First-principles data

Calculations on intermetallic TaNi2 in Fd-3m with SevenNet-l3i5 (machine-learned potential) yield an E_f of -0.3 eV atom⁻¹. Calculations on hexagonal La2O2S in P-3m1 with r²SCAN+D4 yield an E_f of -3.6 eV atom⁻¹. Measurements on it find a formation enthalpy of -1724 kJ/mol, or -3.573 eV/atom (powder, average of compiled experimental values). Calculations on the rubidium barium chloride RbBaCl3 in R-3 with r²SCAN+D3(BJ) yield a calculated band gap of 5.8 eV. Calculations on LiBSe2 in I-42d with rSCAN yield an average electron effective mass of 0.41 m_0. With MACE-MPA-0 (machine-learned potential), we obtain for TiSi3VC5 in P3m1 a lowest Γ-point phonon frequency excluding acoustic modes (imaginary reported as negative) of 82.52 cm^-1. With Stillinger-Weber (force field), we obtain for the cadmium mercury zinc sulfide Cd2HgZnS4 in Pm an incompressibility of 65 GPa. Calculations on LuCuO2 in R-3m with HSE12s yield a calculated smallest valence-to-conduction band gap at the same k-point of 4.334 eV. With DFT (r2SCAN), we obtain for intermetallic TaWCo3Al3 in Pmm2 (remark: doubtful) a lowest Γ-point phonon frequency excluding acoustic modes (imaginary reported as negative) of 58.23 cm^-1. Calculations on γ-MoC in P-6m2 (+1.5% biaxial strain in the (0001) plane) with DFT (PBEsol) yield an electronic density of states near the Fermi level (within about 0.2 eV) of 0.219 states/eV per atom, a Fermi velocity averaged over the Fermi surface of 5.646 10⁵ m/s, a strain energy per atom of 11.09 meV per atom and an average in-plane stress (tensile positive) of 11.23 GPa. With mBEEF, we obtain for HgAsP in I212121 an electronic density of states near the Fermi level (within about 0.2 eV) of 0.100 states/eV per atom. With DFT (r2SCAN), we obtain for the yttrium gold silicide Y2Au3Si in Pmm2 (+1% equibiaxial strain in (100)) a maximum first-shell bond length around gold of 3.553 Å and an out-of-plane strain normal to (100) of -0.963 %. Calculations on the potassium manganese antimonide KMnSb in P4/nmm with SCAN yield an average electron effective mass of 0.26 m_0. With hybrid DFT (HSE06), we obtain for the titanium carbide Ti2C in P-3m1 a V/N of 13 Å³ per atom. With vdW-DF3-opt1, we obtain for Ni6BBi2 in Fm-3m an electronic density of states near the Fermi level (within about 0.2 eV) of 0.905 states/eV per atom. With GW (G0W0@r²SCAN), we obtain for SbAlBr6 in C2/m a calculated smallest valence-to-conduction band gap at the same k-point of 4.873 eV. Calculations on intermetallic Ti3TaCo4Al4 in Pmm2 (+1% equibiaxial strain in (001)) with DFT (r2SCAN) yield an electronic density of states near the Fermi level (within about 0.4 eV) of 0.946 states/eV per atom, a strain energy per atom of 1.794 meV per atom and an average in-plane stress (tensile positive) of 1.922 GPa. With DFT (PBEsol), we obtain for the lithium niobium oxide Li3NbO4 in I-43m a V/N of 9 Å³ per atom. Experimentally, it has a volume of 9.30 Å³/atom (295 K, diffraction). With SCAN, we obtain for InAlP2 in P-4m2 (at 2 GPa) a hole conductivity effective mass (directional harmonic mean) of 0.284 m_0. With DFT (r2SCAN), we obtain for the zinc rhodium telluride ZnRhTe in F-43m (biaxially strained by +2.4% in the (110) plane, cell otherwise fixed) a calculated band gap of 0.0 eV. Calculations on intermetallic W3Co2Al3 in P-62m with PET-OMat-S (machine-learned potential) yield an incompressibility of 192 GPa. With DFT (r2SCAN), we obtain for Y2Sc2O in P4/mmm (at 8 GPa) an electronic density of states near the Fermi level (within about 0.2 eV) of 0.949 states/eV per atom. Calculations on MgCd3Se2Te2 in Cmm2 with mBJ yield a calculated band gap of 2.0 eV. With r²SCAN+D3(BJ), we obtain for C2H6S2 in P212121 a hole conductivity effective mass (directional harmonic mean) of 3.635 m_0. Calculations on the silver zinc gallium sulfide Ag2ZnGa2S5 in Cm (-1.5% equibiaxial strain in (001)) with PET-MAD-S 1.6 (machine-learned potential) yield a V/N of 21 Å³ per atom.